DFT results

## AuIn2 [Fm-3m]
LAK results
effective isotropic shear modulus μ: 18.3 GPa
isotropic modulus of elasticity E: 47.9 GPa
Poisson's ratio (polycrystalline average): 0.307
stiffness matrix element C11: 61.0 GPa
stiffness matrix element C12: 31.5 GPa
stiffness matrix element C13: 31.5 GPa

## phenakite (beryllium silicate)
r²SCAN0 results
K$_{0}$: 200 GPa
measured: bulk modulus 201 GPa (high-pressure X-ray diffraction)

## orthorhombic OsB2 [Pmmn]
SCAN results
effective isotropic shear modulus μ: 177 GPa
isotropic modulus of elasticity E: 451 GPa
Poisson's ratio (polycrystalline average): 0.273
stiffness matrix element C11: 578 GPa
stiffness matrix element C12: 184 GPa
stiffness matrix element C13: 136 GPa
measured: Young's modulus 410 GPa (polycrystal, nanoindentation)

## CGeV$_{2}$ [#194]
revTPSS results
net magnetization: 0.00 μB per atom

## magnesium plumbide (Mg$_{2}$Pb) [#225]
HSE06+D3 results
cell parameter a: 6.693 Å
measured: a = 6.85 Å (antifluorite)

## Al$_{20}$LaV$_{2}$ [#227]
AM05 results
sound velocity, longitudinal: 7.36 km s⁻¹
transverse sound velocity v$_{t}$: 4.40 km s⁻¹
Debye characteristic temperature: 570 K
measured: Debye temperature 525 K (CeCr2Al20-type cubic, ceramic, calorimetric, heat capacity)

## rocksalt cerium monosulfide
LAK results
cell volume per atom: 25.6 Å3/atom
measured: volume 24.11 Å³/atom (diffraction)

## alpha-phosphorus sesquisulfide
rVV10 results
cell volume per atom: 24.4 Å3/atom
measured: volume 24.29 Å³/atom (diffraction)

## zirconium disilicide (ZrSi$_{2}$) [#63]
r²SCAN0 results
cell parameter a: 3.678 Å
lattice constant b: 14.775 Å
c-axis length: 3.644 Å
measured: a = 3.698, b = 14.761, c = 3.665 Å (X-ray powder diffraction, on the paper's own axes)

## scheelite calcium tungstate, at the r2SCAN geometry
CAM-B3LYP results
computed band gap E$_{g}$: 8.92 eV

## Ga$_{3}$Ge$_{2}$O$_{10}$Pr$_{3}$S$_{3}$ [#190]
rev-vdW-DF2 results
E$_{f}$: -2.23 eV atom⁻¹

## CsSc(SeO3)2 [Pnma]
DFT (PBE) results
cell volume per atom: 18.5 Å3/atom
measured: volume 17.12 Å³/atom (298 K, diffraction)